## InGaPAs [R3m], (11-20) surface, 12.4 Å film
r2SCAN+D3(BJ) results
electron affinity (EA): 3.9 eV

## rutile-type ruthenia, neutral O self-interstitial, 24-site supercell, μ_Ru at the Ru-rich limit
PET-MAD-S 1.6 (machine-learned potential) results
defect formation enthalpy ΔHf: 5.1 eV

## ordered GeS0.5Se0.5 [Pmc2_1], ultrathin sheet, thickness 1 layer
LDA results
E_vac − E_VBM: 5.1 eV
experiment: GeS0.5Se0.5 (alloy, Pnma): ionisation energy = 5.6 eV (XPS)

## osmium diselenide (OsSe2) [Pa-3], (001) surface, 11.9 Å thick film
GGA-PBE results
E_vac − E_VBM: 4.8 eV

## ordered Zn0.5Cd0.5S [P-4m2]
Stillinger-Weber (force field) results
GH: 33.41 GPa
Young's modulus (Voigt–Reuss–Hill average): 87.05 GPa
alloy formation enthalpy from the F-43m parent compounds ZnS and CdS: 18.29 meV atom⁻¹
Poisson's ratio from the Hill-averaged bulk and shear moduli: 0.303
polycrystalline longitudinal sound velocity: 5.106 km/s
transverse sound velocity vt of the polycrystalline aggregate: 2.715 km/s

## iron monoboride (FeB) [Pnma], (001) surface, 5.9 Å thick film
GGA-PBEsol results
vacuum work function: 4.8 eV
experiment: FeB (Pnma): work function = 3.6 eV

## cubic barium metastannate [Pm-3m]
rigid-ion Morse (force field) results
GH: 92.23 GPa
Young's modulus (Voigt–Reuss–Hill average): 230.7 GPa
elastic stiffness c11: 267.3 GPa
elastic stiffness c12: 97.51 GPa
elastic stiffness c44: 97.49 GPa
Poisson's ratio from the Hill-averaged bulk and shear moduli: 0.251
experiment: shear modulus = 99.9 GPa (ceramic, 298 K, 95% dense), Young's modulus = 244 GPa (ceramic, 298 K, 95% dense), Poisson's ratio = 0.22 (cubic, ceramic)

## CdAs2 [I4122], neutral Cd interstitial, 24-atom cell
GGA-PBEsol results
calculated electronic gap between occupied and empty levels: 0.000 eV

## BaCdPF [P4/nmm], (100) surface, 13.1 Å thick film
HSE06 results
E_vac − E_VBM: 4.0 eV

## BST 50/50 (BaSrTi2O6) [R3m]
revPBE results
heat of formation: -3.1 eV/atom

## W2SSeTe2 [P3m1], neutral W vacancy defect (next to 3 S and 3 Se), 24-atom host supercell, chemical potentials taken from the elemental phases
rev-vdW-DF2 results
defect formation enthalpy ΔHf: 4.7 eV

## Ni2GaSb [Pmn2_1], (100) surface, 7.3 Å thick film
GGA-PBEsol results
electronic DOS in a window of about ±0.2 eV centered on the Fermi energy: 0.748 states/eV per atom